{"formula": "MgFeF₄", "sg": "No. 65", "xc": "mBJ", "maximum local spin moment [μB]": 3.794}
{"formula": "HfVSi", "sg": "No. 129", "case": "(100) slab, 7.2 Å thick film", "xc": "DFT (PBEsol)", "work function φ [eV]": 4.19}
{"formula": "titanium aluminide", "sg": "No. 187", "case": "(112̄0) slab, 7.1 Å thick film", "xc": "MACE-MPA-0 (machine-learned potential)", "surface energy γ [J m⁻²]": 1.55}
{"formula": "HfVSi₄", "sg": "No. 6", "xc": "DFT (PBE)", "lattice constant a [Å]": 3.563, "lattice parameter b [Å]": 3.604, "lattice parameter c [Å]": 7.134, "mass density [g cm⁻³]": 6.398, "average nearest-neighbour interatomic distance [Å]": 2.520, "average bond length from Hf to its 10 closest atoms [Å]": 2.777}
{"formula": "CoNiGeSi", "sg": "No. 11", "case": "(001) slab, 11.7 Å thick film", "xc": "r2SCAN meta-GGA", "work function φ [eV]": 4.59}
{"formula": "WC-type niobium nitride", "sg": "No. 187", "case": "(112̄0) slab, 10.3 Å thick film", "xc": "DFT (PBEsol)", "density of states within about 0.2 eV of the Fermi energy [states/eV per atom]": 0.466}
{"formula": "B2 IrAl", "sg": "No. 221", "case": "zinc incorporated on the aluminum sublattice, site fraction 1/16", "xc": "r2SCAN meta-GGA", "lattice constant a [Å]": 2.994, "mean dopant–neighbour distance over the 8 closest atoms [Å]": 2.619, "relative change in mean atomic volume [%]": -0.066}
{"formula": "Na₄H₃F", "sg": "No. 123", "case": "(110) slab, 9.6 Å thick film", "xc": "DFT (PBE)", "surface energy γ [J m⁻²]": 0.21}
{"formula": "ordered W₀.₅Mo₀.₅N", "sg": "No. 44", "case": "(100) slab, 4.3 Å thick film", "xc": "PET-OMAD-S (machine-learned potential)", "surface energy γ [J m⁻²]": 2.28}
{"formula": "pentatitanium trisilicide", "sg": "No. 193", "case": "germanium incorporated on the silicon sublattice, 16.7% Ge doping", "xc": "rSCAN", "density of states within about 0.4 eV of the Fermi energy [states/eV per atom]": 0.631}
{"formula": "CsCl-type TiOs", "case": "(110) slab, 13.0 Å thick film", "xc": "DFT (PBE)", "density of states within about 0.2 eV of the Fermi energy [states/eV per atom]": 0.614}
{"formula": "ordered WS₀.₇₅Se₁.₂₅", "sg": "No. 156", "case": "nitrogen incorporated on the sulfur sublattice (site 2 of 3), site fraction 1/9", "xc": "DFT (PBE)", "remark": "doubtful: it includes the strain energy of another functional's geometry", "substitution energy [eV]": 1.44}
{"formula": "NbMo3C2N2", "sg": "P3m1", "case": "B substituting for C (next to 6 Mo), 1 in 8", "xc": "DFT (PBE)", "density of states within about 0.4 eV of the Fermi energy [states/eV per atom]": 0.318}
{"formula": "2H-cadmium iodide", "case": "two-dimensional crystal, 3 layers thick", "xc": "HSE06@PBE", "calculated E_g [eV]": 3.18, "measured": "CdI2 (P-3m1): band gap 3.48 eV (an indirect gap, at 77 K, by optical absorption, on a single crystal)"}
{"formula": "ordered Ge₀.₇₅Si₀.₂₅", "sg": "No. 115", "case": "gallium incorporated on the germanium sublattice (next to 4 Ge), site fraction 1/24", "xc": "r2SCAN meta-GGA", "remark": "doubtful: it includes the strain energy of another functional's geometry", "substitution energy [eV]": 0.09}
{"formula": "PdCuSiGe₃", "sg": "No. 160", "xc": "DFT (PBE)", "average volume per atom [Å^3/atom]": 17.5}